Calculated properties

[AM05] Al2Zn5 in No. 15: theoretical VBM–CBM gap = 0.00 eV
[r²SCAN+D3(BJ)] SrB6 in Pm-3m, -2.25% uniaxial strain along [110]: volume per atom = 10.3 Å³/atom
[PET-OMat-S (machine-learned potential)] Ir2ScTi in No. 123: volume per atom = 16.1 Å³/atom
[r2SCAN meta-GGA] MgPd4Sb3Sr2 in No. 115: a-axis lattice constant = 4.592 Å, lattice parameter c = 10.82 Å, D_calc = 7.209 g/cm³, ⟨dNN⟩ = 2.817 Å, smallest first-neighbour distance of palladium = 2.631 Å, maximum distance from Pd to its first-shell neighbors = 2.690 Å
[PBEsol+SOC] L10 iron platinum in No. 123: average DOS within approximately ±0.2 eV of the Fermi level = 0.677 states/eV per atom, max. atomic spin moment ms = 2.833 μB, maximum on-site orbital magnetic moment (absolute value) = 0.062 μB; vs measured: ordered moment 2.8 μB (for Fe, by neutron diffraction, on a bulk sample)
[HSE06 hybrid DFT] CaCoS2O8 in C2/m, +1% uniaxial strain along [100], other dimensions held: ⟨dNN⟩ = 1.583 Å, smallest first-neighbour distance of oxygen = 1.447 Å, maximum distance from O to its first-shell neighbors = 1.482 Å
[SevenNet-l3i5 (machine-learned potential)] Ir3CuAl4 in P4/mmm (remark: doubtful: it relaxed to a cell whose proportions differ from the given one's by over 8%): volume per atom = 13.7 Å³/atom
[PBEsol+DMFT] BaRu2SiP in I4mm: largest screened d-shell local moment in the paramagnetic phase = 0.061 μB, maximum short-time (τ = 0) d-shell moment = 1.416 μB, quasiparticle mass enhancement = 1.096